First-principles data

The (010) face of monoclinic NaAgH2F4 (space group C2/m, no. 12) (3.5 Å thick layer) was studied in PBEsol, where its surface energy equals 0.18 J/m2.
Within LDA, the (11-20) face of hexagonal CoAg intermetallic (space group P-6m2, no. 187) (5.3 Å thick layer) is found to have a mean distance to the nearest neighbour of 2.369 Å, a distance between the film's outermost nuclei of 4.200 Å and a shortest distance between two atoms of 2.164 Å.
The (010) face of monoclinic Pt2GeSi (space group P21/m, no. 11) (5.5 Å thick layer) was studied in optB88-vdW (remark: doubtful: it includes the strain energy of another functional's geometry), where its surface energy equals 1.40 J/m2.
The (110) face of zinc blende InSb (4.7 Å thick layer) was studied in r2SCAN, where its ionization energy equals 5.01 eV. As measured, it has an ionisation energy of 4.77 eV (single crystal, (110) face, photoelectric threshold).
Within mBJ, defect chalcopyrite ZnGa2S4 (space group I-4, no. 82) is found to have a calculated widest gap near the Fermi level of 3.712 eV and a calculated gap between filled and empty levels of 3.712 eV.
Within PBE+D3(BJ), monoclinic BiSbSeTe2 (space group C2/m, no. 12) is found to have a lattice constant a of 19.85 Å, a lattice constant b of 4.241 Å, a lattice constant c of 7.362 Å, a density of 7.180 g/cm³, a mean distance to the nearest neighbour of 3.002 Å and a β of the conventional cell of 97.02 °.
orthorhombic WMo2VS8 (tungsten molybdenum vanadium sulfide) (space group Pmm2, no. 25) was studied in vdW-DF-C09, where its density of states within about 0.4 eV of the Fermi level equals 0.245 states/eV per atom.
Fe substituting for Ga (site 1 of 4) in Ga4PAs3 (space group R3m) (under -0.5% of biaxial strain in the (0001) plane ({111} on the underlying cubic axes), 1 in 16) was studied in PBE, where its lattice constant a equals 4.001 Å, its lattice constant c equals 39.36 Å, its mean distance from the doped site to its 4 nearest neighbours equals 2.370 Å and its change in volume per atom equals -0.190 %.
The (010) face of orthorhombic Ni2GaBi intermetallic (space group Pmc21, no. 26) (6.0 Å thick layer) was studied in PBEsol, where its work function equals 3.94 eV.
Within PBEsol, orthorhombic SrPtSb3 (strontium platinum antimonide) (space group Fmm2, no. 42) is found to have a density of states within about 0.4 eV of the Fermi level of 0.483 states/eV per atom.
Within HSE06@PBE, monoclinic ZnGeO3 (space group C2/c, no. 15) is found to have a calculated band gap of 3.85 eV.
Within PBEsol, In4PAs3 (space group Amm2) (remark: doubtful) is found to have a shear modulus (Hill average) of 23.50 GPa, a Young's modulus (Hill average) of 62.12 GPa, a Poisson's ratio (Hill average) of 0.322, a Vickers hardness (empirical estimate) of 3.548 GPa, a longitudinal speed of sound in a polycrystal of 4.073 km/s and a transverse speed of sound in a polycrystal of 2.088 km/s.
Within PBEsol, NiAs-type MoN is found to have a volume of 9.8 Å³/atom. In the lab, MoN (P63mc) shows a volume of 10.01 Å³/atom (diffraction).
Within MS2, the (11-20) face of CuPt-ordered InGaP2 (8.1 Å thick layer) is found to have an ionization energy of 5.51 eV.
Within vdW-DF-cx, the (100) face of monoclinic LiAgSe (lithium silver selenide) (space group P21, no. 4) (4.1 Å thick layer) is found to have an ionization energy of 4.06 eV.
A two-dimensional crystal of trigonal GeSSe (space group P3m1, no. 156) (layer number N = 1) was studied in PBE+D3(BJ), where its formation energy equals -0.15 eV/atom.